{"compound": "Pb3O4 (lead(II,IV) oxide)", "space_group": "Pbam", "method": "AM05", "calculated smallest direct gap [eV]": 1.586}
{"compound": "Li2TiN2", "space_group": "P-3m1", "system": "on the lattice of Li2HfN2", "method": "HLE17", "calculated smallest direct gap [eV]": 1.315}
{"compound": "Nb2B", "space_group": "R3m", "method": "DFT-HSE06", "density of states within about 0.2 eV of the Fermi level [states/eV per atom]": 0.504}
{"compound": "B2 VRu", "system": "-1% (111) biaxial strain", "method": "SCAN+rVV10", "volume [Å³ per atom]": 13.0, "measured": "unstrained VRu (Pm-3m): volume = 13.50 Å³/atom (diffraction)"}
{"compound": "WV3C4", "space_group": "Amm2", "system": "at the lattice parameters of WSi3C4", "method": "DFT-r2SCAN", "calculated band gap [eV]": 0.00}
{"compound": "ordered Hf0.5Ti0.5Sn2", "space_group": "I422", "method": "DFT-r2SCAN", "remark": "doubtful: the cell and its end members may not have kept one structure", "energy of mixing from HfSn2 and TiSn2 in the I4/mcm structure [meV/atom]": 7.763}
{"compound": "Cd2BeSSe2", "space_group": "P3m1", "method": "LAK", "hole mass (harmonic mean over directions) [m_e]": 0.425}
{"compound": "Mg3Zn3S5Se", "space_group": "P3m1", "method": "DFT-PBEsol", "formation energy [eV per atom]": -1.08}
{"compound": "AgBS2", "space_group": "I-42d", "method": "SevenNet-l3i5 (machine-learned potential)", "remark": "without LO-TO splitting", "highest zone-center phonon frequency [cm⁻¹]": 593}
{"compound": "Cu2InScSe3S", "space_group": "P1", "method": "DFT-HSE06", "calculated band gap [eV]": 2.00}
{"compound": "ZrMoTi2Si4", "space_group": "Pm", "method": "HISS", "density of states within about 0.2 eV of the Fermi level [states/eV per atom]": 0.350}
{"compound": "ordered Zn0.5Hg0.5Se", "space_group": "Cm", "method": "PET-MAD-S 1.6 (machine-learned potential)", "formation energy [eV per atom]": -0.55}
{"compound": "Ag2CaSnSe4", "space_group": "I-42m", "method": "DFT-HSE06", "volume [Å³ per atom]": 29.7}
{"compound": "Li9NSe3", "space_group": "Pm-3m", "method": "DFT-r2SCAN", "hole mass (harmonic mean over directions) [m_e]": 0.832}
{"compound": "Te4Bi3AsSe2", "space_group": "Cm", "method": "rVV10", "lowest optical phonon at the zone centre (negative if imaginary) [cm⁻¹]": 34.52}
{"compound": "TaW2Ru", "space_group": "Pm", "method": "DFT-r2SCAN", "density of states within about 0.2 eV of the Fermi level [states/eV per atom]": 0.825, "mean Fermi velocity [10⁵ m/s]": 4.102, "Drude plasma energy (mean over directions) [eV]": 5.756, "resistivity times mean free path, ρλ (mean over directions) [10⁻¹⁶ Ω m²]": 8.043}
{"compound": "Sr3Ti2ZrO9", "space_group": "P-3m1", "system": "+1.2% (0001) biaxial strain", "method": "DFT-r2SCAN", "lattice constant a [Å]": 5.698, "lattice constant c [Å]": 6.860, "density [g/cm³]": 5.111, "mean distance to the nearest neighbour [Å]": 2.133, "shortest distance from Ti to its first shell of neighbours [Å]": 1.951, "longest distance from Ti to its first shell of neighbours [Å]": 1.984}
{"compound": "MgCd5S4Te2", "space_group": "Cm", "method": "mBEEF", "formation energy [eV per atom]": -0.77}
{"compound": "PtIr2Cu3", "space_group": "P-6m2", "system": "+0.75% (0001) biaxial strain", "method": "rev-vdW-DF2", "density of states within about 0.2 eV of the Fermi level [states/eV per atom]": 1.144, "energy relative to the unstrained cell [meV/atom]": 2.258, "mean in-plane stress, positive in tension [GPa]": 3.392}
{"compound": "GaN (gallium(III) nitride)", "method": "r2SCAN-L", "calculated smallest direct gap [eV]": 1.950, "measured": "band gap = 3.42 eV (wurtzite)"}
{"compound": "Sn3S2Se4", "space_group": "Cm", "method": "TASK", "remark": "doubtful", "mean electron effective mass [electron masses]": 0.40}
{"compound": "Zn6SSe5", "space_group": "P3m1", "method": "r2SCAN+D3(BJ)", "mean electron effective mass [electron masses]": 0.15}
{"compound": "FrPdSe2", "space_group": "Cmcm", "method": "DFT-HSE06", "volume [Å³ per atom]": 42.5}
{"compound": "KAgF2", "space_group": "P6_3/mmc", "system": "-3% (11-20) biaxial strain", "method": "DD-PBE0", "calculated band gap [eV]": 5.84}
{"compound": "ordered Mg0.4Zn0.6S0.6Te0.4", "space_group": "R3m", "method": "DFT-HSE06", "calculated band gap [eV]": 1.57}
{"compound": "MgSc2Cd", "space_group": "P4/mmm", "method": "DFT-r2SCAN", "formation energy [eV per atom]": -0.20}
{"compound": "CaY2SnO6", "space_group": "R3", "method": "DFT-r2SCAN", "lowest optical phonon at the zone centre (negative if imaginary) [cm⁻¹]": 151.2, "mean electronic relative permittivity": 3.758, "long-wavelength refractive index (mean over directions)": 1.938, "birefringence (extraordinary less ordinary index)": -0.051}
{"compound": "InVSe2", "space_group": "P-6m2", "system": "[0001], [1-100] shear strain component = +0.75%", "method": "DFT (LDA)", "density of states within about 0.2 eV of the Fermi level [states/eV per atom]": 0.559, "mean Fermi velocity [10⁵ m/s]": 3.501}
{"compound": "Ca3CoC4", "space_group": "C2/m", "method": "DFT (LDA)", "density of states within about 0.2 eV of the Fermi level [states/eV per atom]": 0.306}
{"compound": "Pt5Au", "space_group": "P4/mmm", "system": "-2.4% (001) biaxial strain", "method": "DFT-PBEsol", "density of states within about 0.2 eV of the Fermi level [states/eV per atom]": 1.398, "mean in-plane stress, positive in tension [GPa]": -6.362}
{"compound": "ZnTiN2 (zinc titanium nitride)", "space_group": "P3m1", "method": "DFT-r2SCAN", "hole mass (harmonic mean over directions) [m_e]": 0.426}
{"compound": "Li2H4O2BrI", "space_group": "Pmm2", "method": "DFT-r2SCAN", "calculated band gap [eV]": 4.46}